{"compound": "tetragonal RbNbO₃", "space_group": "No. 99", "method": "r2SCAN meta-GGA", "volume [Å³ per atom]": 16.2, "lab value": "RbNbO3 (P-1): volume = 17.24 Å³/atom (diffraction)"}
{"compound": "orthorhombic Li₂B₃O₄N", "space_group": "No. 36", "method": "HSE06 hybrid DFT", "theoretical band gap [eV]": 7.59}
{"compound": "rhombohedral Hf₂Mn₃Al", "space_group": "No. 166", "system": "(11-26) slab", "method": "r2SCAN meta-GGA", "surface energy [J/m²]": 2.17}
{"compound": "orthorhombic K₂ZnSn", "space_group": "No. 63", "system": "start: r²SCAN", "method": "GW (G0W0 from r2SCAN)", "theoretical band gap [eV]": 0.85}
{"compound": "BiTa2S7", "space_group": "P-1", "method": "r2SCAN+rVV10", "density [g/cm³]": 6.76, "energy above competing phases [meV/atom]": 104, "cohesive energy [eV/atom]": 4.85, "states at Fermi level [per eV per atom]": 0.25}
{"compound": "orthorhombic Fe₂Se₃", "space_group": "No. 59", "method": "HSE06 hybrid DFT", "theoretical band gap [eV]": 1.48}
{"compound": "NiHf2O6", "space_group": "I4/mmm", "method": "r2SCAN+U", "remark": "the magnetic order is undecided", "largest atomic moment [μB]": 1.90, "magnetisation [T]": 0.27, "size of the spin polarisation at Fermi level [%]": 82, "lead of parallel spins over the best other order [meV per magnetic atom]": 0.0}
{"compound": "Ga2WN4", "space_group": "P-42m", "method": "r2SCAN meta-GGA", "density [g/cm³]": 6.92, "energy above competing phases [meV/atom]": 287, "cohesive energy [eV/atom]": 4.97}
{"compound": "triclinic InTiIrO₅", "space_group": "No. 2", "method": "r2SCAN+U", "density [g/cm³]": 7.84, "energy above competing phases [meV/atom]": 110}
{"compound": "tetragonal CdFe₂Te₄", "space_group": "No. 82", "method": "HSE06 hybrid DFT", "theoretical least direct gap [eV]": 1.41, "theoretical band gap with spin-orbit coupling [eV]": 1.19}
{"compound": "monoclinic Cu₂GeO₅", "space_group": "No. 6", "method": "r2SCAN meta-GGA", "density [g/cm³]": 5.18, "energy above competing phases [meV/atom]": 35, "cohesive energy [eV/atom]": 4.27}
{"compound": "triclinic Sc₃In₃(NO₃)₂F₁₆", "space_group": "No. 2", "method": "HSE06 hybrid DFT", "theoretical least direct gap [eV]": 5.71}
{"compound": "tetragonal BaCu₂O₃", "space_group": "No. 141", "method": "HSE06 hybrid DFT", "energy of formation [eV per atom]": -1.35}
{"compound": "Mn8Co16Si7As", "space_group": "Fm-3m", "method": "r2SCAN meta-GGA", "volume [Å³ per atom]": 11.0}
{"compound": "monoclinic Li₅Co₅Fe₂Al₂O₁₄", "space_group": "No. 10", "method": "derived from the RPA on the spins' coupling (on r2SCAN+U's orbitals)", "lead of the best antiparallel order over parallel spins by the RPA [meV per magnetic atom]": 62}
{"compound": "tetragonal AgCu₂AsS₄", "space_group": "No. 82", "method": "AFQMC on cohesion (with the RPA's size correction)", "cohesive energy by AFQMC [eV per atom]": 3.38, "share of the cohesive energy that comes from correlation [%]": 59}
{"compound": "triclinic Fe₂Al₂Si₃", "space_group": "No. 2", "method": "r2SCAN meta-GGA", "density [g/cm³]": 4.15, "energy above competing phases [meV/atom]": 66, "cohesive energy [eV/atom]": 4.55}
{"compound": "tetragonal WOCl₃", "space_group": "No. 113", "method": "r2SCAN+U+rVV10", "energy of formation [eV per atom]": -1.35, "lab value": "WOCl3 (phase not stated): formation enthalpy = -694.1 kJ/mol (single crystal)"}
{"compound": "orthorhombic AcSbS₃", "space_group": "No. 19", "method": "r2SCAN+rVV10", "density [g/cm³]": 5.85, "energy above competing phases [meV/atom]": -23, "cohesive energy [eV/atom]": 4.63}
{"compound": "Ca2SnSiTe6", "space_group": "Pnma", "method": "r2SCAN meta-GGA", "density [g/cm³]": 4.31, "energy above competing phases [meV/atom]": 149, "cohesive energy [eV/atom]": 3.29}
{"compound": "cubic Cr₂NiIn", "space_group": "No. 216", "method": "r2SCAN meta-GGA", "theoretical band gap [eV]": 0.00}
{"compound": "rhombohedral NaFeO₂", "space_group": "No. 155", "method": "r2SCAN meta-GGA", "net moment [μB per atom]": 0.00, "lab value": "NaFeO2 (R-3m): saturation moment per atom = 1.25 μB (in a saturating field, pulsed-field magnetization to 25 T)"}
{"compound": "hexagonal Mo₃Ga₂C₂", "space_group": "No. 187", "system": "no spin", "method": "r2SCAN meta-GGA", "energy of formation [eV per atom]": -0.08}
{"compound": "B1 AlP", "method": "r2SCAN+rVV10", "energy of formation [eV per atom]": -0.39, "lab value": "AlP (F-43m): formation enthalpy = -166.5 kJ/mol, or -0.8628 eV/atom (single crystal, 298 K)"}
{"compound": "AcCoNi4", "space_group": "Cmmm", "method": "DFT (PBEsol)", "bulk modulus [GPa]": 141}
{"compound": "monoclinic PtIn₂GeS₅", "space_group": "No. 12", "method": "r2SCAN+rVV10", "net moment [μB per atom]": 0.00}
{"compound": "tetragonal Tl₅Si₂", "space_group": "No. 139", "method": "r2SCAN meta-GGA", "net moment [μB per atom]": 0.00}
{"compound": "monoclinic FeMoO₃", "space_group": "No. 12", "method": "r2SCAN+U", "bulk modulus [GPa]": 159}
{"compound": "rhombohedral Fe₃Sb₂O₇Br", "space_group": "No. 160", "method": "r2SCAN+U+rVV10", "density [g/cm³]": 5.24, "energy above competing phases [meV/atom]": 144}
{"compound": "FeAlB", "space_group": "Cmcm", "method": "r2SCAN meta-GGA", "volume [Å³ per atom]": 10.1}
{"compound": "orthorhombic Rb₂CrSe₂", "space_group": "No. 71", "method": "r2SCAN+rVV10", "shear modulus [GPa]": 16, "Young's modulus [GPa]": 41}
{"compound": "KAg3Se2", "space_group": "C2/m", "method": "HSE06 hybrid DFT", "theoretical band gap [eV]": 0.74, "lab value": "optical gap = 1.0 eV (roughly, an indirect gap, at an unstated temperature, by UV–vis spectroscopy)"}